Simulation summary

DFT-r2SCAN predicts that ordered Co₂Hf₀.₅Zr₀.₅Si₂ (space group No. 12) ((010)-plane biaxial strain: -1%) has a maximum distance from Zr to its first-shell neighbors of 3.030 Å and a strain perpendicular to the (010) plane of 0.756 %.
DFT-PBEsol predicts that Li₂LaIn (space group No. 225) has a mass per unit volume of 5.119 g/cm3, a mean NN distance of 3.044 Å, a unit cell dimension a of 7.029 Å and a La-site bond length averaged over the 8 nearest neighbours of 3.044 Å.
DFT-PBE predicts that LiLaMo2O8 (space group I-4) (at 8 GPa) (remark: doubtful) has a directionally averaged hole effective mass (harmonic mean) of 1.957 m0.
DFT-PBE predicts that ordered LiTa₀.₅Nb₀.₅O₃ (space group No. 146) has a ΔEf of -2.64 eV per atom.
DFT-PBE gives GaAlBN₃ (space group No. 156) (at 4.5 GPa) a me* of 0.38 m0.
DFT-PBEsol gives ScInSiGeO7 (space group P1) (-1.2% biaxial strain in the (001) plane) a directionally averaged hole effective mass (harmonic mean) of 1.937 m0, an elastic strain energy of 2.370 meV/atom and a mean in-plane normal stress in the tension-positive convention of -2.566 GPa.
PBE+U predicts that KMo₂Mn₂O₁₀ (space group No. 12) has a maximum local spin moment of 3.810 Bohr magnetons.
DFT-r2SCAN predicts that ordered Zr₀.₅Ti₀.₅Se₂ (space group No. 59) has a mass per unit volume of 4.719 g/cm3, a mean NN distance of 2.548 Å, a unit cell dimension a of 3.697 Å, a cell parameter along the b axis of 5.229 Å, a c lattice constant of 16.57 Å and a Se-site bond length averaged over the 2 nearest neighbours of 2.579 Å.
DFT-PBE gives ordered Si₀.₅Ge₂.₅Sb₄ (space group No. 6) a Sb-site bond length averaged over the 3 nearest neighbours of 2.734 Å.
MACE-MPA-0 (machine-learned potential) gives ordered Hf₀.₅Ti₀.₅N (space group No. 59) a cell volume per atom of 10.6 Å³/atom.
MACE-MPA-0 (machine-learned potential) predicts that La2YTaO7 (space group Cmmm) has a bulk modulus of 140 GPa.
PET-OMat-S (machine-learned potential) predicts that Ga₃NAs₂ (space group No. 119) (with the lattice vectors of Al₃NAs₂) has a modulus of rigidity (Hill average) of 51.79 GPa, a VRH-averaged elastic modulus E of 132.6 GPa, an elastic stiffness constant C11 of 192.4 GPa, an elastic stiffness constant C12 of 41.58 GPa, an elastic stiffness constant C13 of 74.50 GPa and an elastic stiffness constant C33 of 140.8 GPa.
PBE+U gives Ba₃V₄O₉ (space group No. 5) a unit cell dimension a of 9.807 Å, a cell parameter along the b axis of 5.692 Å, a c lattice constant of 8.477 Å and a conventional-cell β of 113.1 degrees.
PET-OMAD-S (machine-learned potential) gives HgZn₄As₃ (space group No. 123) (remark: without LO-TO splitting) an ω_max(Γ) of 203 cm^-1.
DFT-PBE gives SrMgHfTiO6 (space group F-43m) (at 2 GPa) a cell volume per atom of 12.6 Å³/atom.
DFT-PBE gives zinc-blende ZnS (space group No. 216) ((001)-plane biaxial strain: +3%) a cell volume per atom of 20.7 Å³/atom. When unstrained ZnS (F-43m) is measured, the volume is 19.78 Å³/atom (diffraction).